Calculated properties

According to r2SCAN+D3(BJ), BiSeI in P21/m has a volume of 36.0 Å³/atom. Experimentally, BiSeI (Pnma) has a volume of 32.34 Å³/atom (293 K, diffraction).
According to PET-OMAD-S+D3(BJ) (machine-learned potential), C₂H₈IN in #12 (at 1.5 GPa) (remark: doubtful: it relaxed to a cell whose proportions differ from the given one's by over 8%) has a volume of 9.2 Å³/atom.
At the PBEsol+SOC level, HfTiNbSn in P4mm (-0.8% biaxial strain in the (001) plane) shows a volume of 18.8 Å³/atom.
At the SCAN level, Cs2Na2Mg4Sb3As in I4mm shows a volume of 33.1 Å³/atom.
At the r2SCAN+rVV10 level, CuGeIn2O5 in P3m1 shows a volume of 12.2 Å³/atom.
At the r2SCAN+rVV10 level, CInTiW in #186 shows a volume of 14.5 Å³/atom.
At the SOGGA level, Pb₂SnTe₄Zn in #123 (at 1.5 GPa) shows a volume of 29.0 Å³/atom.
According to DFT-PBEsol, Ba₇Li₂O₄₀P₁₂Sn₂ in #2 has a volume of 14.4 Å³/atom.
At the hybrid DFT (HSE06) level, Ca₂Pt₂Zn in #71 shows a volume of 21.2 Å³/atom.
According to GFN1-xTB (tight binding), TaSi5CGe5 in P3m1 has a volume of 20.1 Å³/atom.
According to HSE06+D3, tin diselenide (SnSe₂) in #166 (uniaxially strained by +2% along [11-20]) has a volume of 27.4 Å³/atom. As measured, unstrained SnSe2 (P-3m1) has a volume of 25.74 Å³/atom (diffraction).
At the OFR2 level, Co₃Ga in #221 (-2% (001) biaxial strain) shows a volume of 11.0 Å³/atom.
According to DFT-PBEsol, K₂LaN₄Re in #82 has a volume of 19.9 Å³/atom.
At the rVV10 level, C₁₂H₁₄N₂O₂Se₄ in #14 shows a volume of 11.4 Å³/atom.
According to DFT-PBEsol, TlZn2I5 in C2 has a volume of 38.3 Å³/atom.
At the DFT (r2SCAN) level, ordered Sn₂Ge₀.₅Si₀.₅C in #6 (uniaxially strained by +4.5% along [100]) shows a volume of 22.9 Å³/atom.